First-principles data

Within PBE, fergusonite ytterbium niobate is found to have a volume per atom of 12.3 Å^3/atom.
Within r2SCAN+rVV10, VPO4·H2O [C2/c] is found to have a spin polarisation of the current along its most favourable direction of 0.0 %, a maximum altermagnetic spin splitting of 0.00 eV, an avg. altermagnetic splitting ΔE_avg of 0.000 eV and an E(lowest non-altermagnetic order) − E(lowest altermagnetic order) of -2.8 meV per magnetic atom.
KBaTa2O6 [P4/mmm] was studied in r2SCAN, where its K_0 equals 202 GPa.
Within PBE, KNiCrF6 [P42/mmc] is found to have a magnetic moment per atom of 0.56 μ_B/atom.
Within r2SCAN+U, Fe2Sc3Al3O12 [Ia-3d] is found to have a mass density of 4.14 g/cm³ and an energy above the convex hull of competing phases of 67 meV per atom.
Within r2SCAN, strontium aluminate [I-4] is found to have a mass density of 3.34 g/cm³ and an atomization energy per atom of 6.17 eV atom⁻¹.
Within HSE06, RbSr2Nb3O10 [P4/mmm] is found to have a computed bandgap energy of 2.99 eV.
Within r2SCAN, Li2CdSn [F-43m] is found to have a volume per atom of 19.4 Å^3/atom.
Within r2SCAN+rVV10, SnTe2S6 [Pa-3] is found to have a mass density of 3.74 g/cm³, an energy above the convex hull of competing phases of 149 meV per atom and an atomization energy per atom of 3.02 eV atom⁻¹.
Within r2SCAN, RbVP2S7 [C2] is found to have a maximum atomic magnetic moment μ_max of 1.70 Bohr magnetons, a magnetization of 0.00 T and an energy advantage of parallel spin alignment over the best alternative arrangement of -3 meV per magnetic atom.
Within r2SCAN, Co2VSi [Fm-3m] is found to have a volume per atom of 11.2 Å^3/atom.
Within r2SCAN+rVV10, LaAuSn [P63mc] is found to have a G-modulus of 39 GPa and a modulus of elasticity of 101 GPa.
Within HSE06, Bi3Sb [R3m] is found to have a computed bandgap energy of 0.00 eV.
Li3AgC4 [C2/m] was studied in HSE06, where its computed lowest direct bandgap equals 3.83 eV.
Within r2SCAN+rVV10, RbGe2Br3Cl2 [Ama2] is found to have a magnetic moment per atom of 0.00 μ_B/atom.
Within r2SCAN, Ca2CoNiGe4 [Amm2] is found to have a volume per atom of 18.2 Å^3/atom.
Experimentally, MnSO4·H2O (C2/c) has a formation enthalpy of -328.5 kcal/mol for MnSO4(H2O) (single crystal, 298 K, solution calorimetry). MnSO4·H2O [C2/c] was studied in r2SCAN+U+rVV10, where its formation energy per atom equals -1.60 eV atom⁻¹.
Experimentally, NaBF4 (Cmcm) has a volume of 12.11 Å³/atom (diffraction). NaBF4 [Cc] was studied in PBE, where its volume per atom equals 22.4 Å^3/atom.
Measurements on NaSnAs (P63mc) find a band gap of 0.65 eV (powder, diffuse reflectance). Within r2SCAN, NaSnAs [P63mc] is found to have a computed bandgap energy of 0.59 eV.
Within r2SCAN, calcium sulphate [I41/amd] is found to have a magnetic moment per atom of 0.00 μ_B/atom.
hafnium dichloride [Pnma] was studied in r2SCAN+D3, where its formation energy per atom equals -1.80 eV atom⁻¹.
SnSiO3 [Pm-3m] was studied in PBE, where its K_0 equals 203 GPa.
1T-Sc2CCl2 was studied in HSE06, where its computed bandgap energy equals 1.63 eV.
KPt3BiS2 [R-3m] was studied in r2SCAN+rVV10, where its formation energy per atom equals -0.41 eV atom⁻¹.